First-principles data

Formula	Symmetry	System	observed	Theory	Volume per atom [Å³/atom]
Au2BeGeO4	I-4	-	-	SevenNet-0 (machine-learned potential)	13
AuLa2	Immm	-	-	MACE-MPA-0 (machine-learned potential)	33
Ta3MoW2B6	C2	-	-	r2SCAN+SOC	11
fluorite cadmium difluoride	-	-	volume 13.03 Å³/atom (diffraction)	DFT (r2SCAN)	13
Ag2KPTe4	I-42m	-	-	HSEsol	31
CdLaYZn	P4mm	-	-	LAK	28
ordered Al0.75In0.25Se	Pm-3m	-0.8% [110] uniaxial strain	-	hybrid DFT (HSE06)	21
Y2ScAlN4	Pmmm	-	-	DFT (r2SCAN)	13
BiCa2Sb2	Immm	-	-	hybrid DFT (HSE06)	30
C3GeSi4	P-43m	-	-	PET-MAD-S 1.6 (machine-learned potential)	13
FrAuSe	Cmcm	-	-	DFT-PBEsol	40
ordered Zr0.5Ti0.5PtSi	P-4m2	-	-	sX-LDA	17
Ag3Ga	Pm-3m	under biaxial strain of +1.6% in the (111) plane	-	DFT-PBEsol	17
In2N4ScY	Cmmm	-	-	TM	13
Ag2MnPbTe4	I-42m	-	-	SevenNet-l3i5 (machine-learned potential)	35
BSe	R-3m	at 1.5 GPa	-	PBEsol+D3(BJ)	15
ordered PbS0.6Se0.4	R-3m	-1.5% [0001] uniaxial strain	-	r2SCAN+rVV10	27
Ru (elemental ruthenium)	Fm-3m	-	Ru (P63/mmc): volume 13.55 Å³/atom (diffraction)	DFT (LDA)	13
ordered CeMnSi0.25Ge0.75	I4mm	pressurized to 10 GPa	-	MACE-MPA-0 (machine-learned potential)	17
CuHfNiRh	Pmmm	-	-	MACE-MPA-0 (machine-learned potential)	14
RuTi3	Cmcm	-	-	rVV10	16
C4TaTi2W	P3m1	-	-	DFT (r2SCAN)	11
Al4Ru2Sc3Ti3	I4/mmm	-	-	mBEEF	17
rocksalt baria	-	pressurized to 2 GPa	-	DFT (r2SCAN)	21